Calculated properties

Sn3SiGe4 in Pmm2, In substituting for Sn (next to 2 Ge and 2 Sn), 1 in 12 | DFT-HSE06 | density of states within about 0.4 eV of the Fermi energy 0.089 states/eV per atom
Ag3Al5 in P2/m, neutral Al vacancy (next to 4 Ag and 8 Al), 32-atom cell | SCAN+rVV10 | density of states within about 0.4 eV of the Fermi energy 0.329 states/eV per atom
monoclinic Sn5Ag6 in C2/m, monoclinic, neutral missing Ag atom (12-fold site), 33-atom cell | DFT-HSE06 | density of states within about 0.4 eV of the Fermi energy 0.314 states/eV per atom
tetragonal MoNb3 in P4/mmm, tetragonal | DFT-PBEsol | density of states within about 0.4 eV of the Fermi energy 1.103 states/eV per atom
rhombohedral CuSr2Ba in R3m, rhombohedral, Ca substituting for Sr (site 2 of 2), 1 in 14 | r²SCAN+SOC | density of states within about 0.4 eV of the Fermi energy 0.996 states/eV per atom
full-Heusler AlFeCo2 | DFT-PBEsol | density of states within about 0.4 eV of the Fermi energy 0.455 states/eV per atom | electron spin polarization in an energy window around EF -4.33 % | maximum site-projected spin moment 2.730 μB; vs observed: CoFe0.5Al0.5 (Pm-3m): ordered moment = 2.68 μB (film, 10 nm, for Fe, 300 K, XMCD sum rules)
trigonal In3La9O2 in P-3m1, trigonal, Ge substituting for In (site 2 of 2), 1 in 6 | DFT-r2SCAN | density of states within about 0.4 eV of the Fermi energy 0.897 states/eV per atom
hexagonal Mo4WN5 in P-6m2, hexagonal, O substituting for N (site 3 of 3), 1 in 20 | PBEsol+U | density of states within about 0.4 eV of the Fermi energy 0.530 states/eV per atom